formula, space group, case, functional, remark, net magnetization [Bohr magnetons per atom], expt.
monoclinic vanadium oxydichloride, "C2/m, no. 12", -, HSE06, -, 0.25, -
O, P41212, at 4 GPa, rVV10, -, 1.00, -
tetragonal dicobalt boride, "I4/mcm, no. 140", pressurized to 2.5 GPa, HSE12s, doubtful: the cell isn't fully relaxed, 1.25, Co2B (I4/mcm) at ambient pressure: saturation moment per atom 0.507 μB (printed per 3d atom)
cubic Co8Mn3FeGa4, "Pm-3m, no. 221", -, PBEsol, -, 1.08, -
cubic CrCo2Ge, "Fm-3m, no. 225", biaxially strained by -1.5% in the (110) plane, PBEsol+SOC, -, 1.00, -
rhombohedral MnAl2TiO6, "R3, no. 146", -, HLE17, not the ground state, 0.50, -
Mn4Pd3Ni, I4/mmm, on the lattice of Mn4Co3Ni, r2SCAN, -, 2.23, -
MnNiV2O7, C2, -1.5% uniaxial strain along [001], r2SCAN, not the ground state, 0.64, -
trigonal Nb3Co2PtSi3, "P3m1, no. 156", -, r2SCAN, -, 0.11, -
tetragonal Fe7Sn, "I4/mmm, no. 139", -, HSE06, -, 2.50, -
Heusler Co2FeSi, -, -, BEEF-vdW, -, 1.38, "saturation moment per atom 1.5 μB (Heusler L2_1, low temperature magnetometry)"
orthorhombic Ni2Cu3, "Immm, no. 71", biaxially strained by +2% in the (100) plane, PBEsol, -, 0.05, -